DFT results

| compound | space group | case | method | remark | result | observed |
|---|---|---|---|---|---|---|
| Mg$_2$MnAu$_9$ | P4/mmm, #123 | $\mathrm{V_{Au}}^{0}$ center (site 2 of 4), periodic cell with 24 atoms | r²SCAN | - | density of states within about 0.4 eV of the Fermi energy 0.298 states/eV per atom; spin polarization near E$_F$ -10.10 %; net spin magnetic moment per cell 9.427 μ_B; maximum site-projected spin moment 4.513 μ_B | - |
| ordered EuRhAl$_4$Si$_{1.5}$Ge$_{0.5}$ | I4mm, #107 | - | r²SCAN | - | density of states within about 0.4 eV of the Fermi energy 0.473 states/eV per atom; spin polarization near E$_F$ 55.02 %; maximum site-projected spin moment 6.463 μ_B | - |
| ZrTeS$_4$ | C2/m, #12 | nanosheet, 5 layers thick | rVV10 | - | conduction-band effective mass 0.19 mₑ | - |
| Zr6RhBi2 | P-62m | Pb substituting for Bi, 1 in 6 | HSE | - | density of states within about 0.4 eV of the Fermi energy 0.618 states/eV per atom | - |
| Ir$_2$CoGa$_4$ | R$\bar{3}$m, #166 | $\mathrm{Co_{Ga}}^{0}$ center (13-fold site), 28-atom supercell, referenced to the pure elements | r²SCAN | - | E$_f$ 0.4 eV | - |
| RhCoPt$_2$(11$\bar{2}$0) surface | R$\bar{3}$m, #166 | slab thickness = 9.4 Å | DFT-LDA | - | magnetic moment 0.6 μB per atom | - |
| K$_2$CuNiF$_6$ | I4/mmm, #139 | - | optB88-vdW | - | maximum site-projected spin moment 1.327 μ_B | - |
| MoCrC$_2$ | P$\bar{3}$m1, #164 | $\mathrm{V_{Cr}}^{0}$ center (site 2 of 2), periodic cell with 32 atoms | r²SCAN | - | density of states within about 0.4 eV of the Fermi energy 0.515 states/eV per atom | - |
| Ta$_3$W$_2$Mo$_3$P$_8$ | Pm, #6 | $\mathrm{W_{Ta}}^{0}$ center (site 2 of 3), 32-atom supercell, referenced to the pure elements | GGA-PBEsol | - | E$_f$ 1.0 eV | - |
| Zr2TiVN4 | R3m | (11-20) surface, 6.2 Å film | HSE03 | - | work function φ 2.9 eV | - |
| InGaP2 | Pmc21 | - | GW (G0W0 from r2SCAN) | - | computed E$_g$ 1.9 eV | InGaP2 (alloy, F-43m): band gap = 1.9 eV (295 K) |
| ordered In$_{0.125}$Al$_{0.875}$P$_{0.625}$As$_{0.375}$ | Cm, #8 | $\mathrm{Cu_{i}}^{0}$ center, periodic cell with 32 atoms | HSE | - | computed widest gap in the density of states around E$_F$ 1.791 eV; computed occupied-unoccupied gap 0.000 eV | - |
| Ti$_3$MoNi$_2$(110) surface | P4/mmm, #123 | slab thickness = 8.7 Å | HSE | - | computed E$_g$ 0.0 eV | - |
| CaPb$_3$Zr$_4$O$_{12}$ | P1, #1 | $\mathrm{V_{Zr}}^{0}$ center (site 2 of 4), 40-atom supercell, referenced to the pure elements | DFT-LDA | doubtful: it includes the strain energy of another functional's geometry | E$_f$ 13.3 eV | - |
| SrV3O7 | Pmmn | Bi substituting for V (9-fold site), 1 in 12 | r²SCAN | - | a-axis lattice constant 5.268 Å; cell length b 10.62 Å; lattice parameter c 5.514 Å; average nearest-neighbor distance at the doped site 2.059 Å; change in cell volume per atom 3.122 % | - |
| Mg$_2$RuPt$_9$ | P4/mmm, #123 | $\mathrm{B_{i}}^{0}$ center, periodic cell with 24 atoms | r²SCAN | - | density of states within about 0.4 eV of the Fermi energy 0.832 states/eV per atom | - |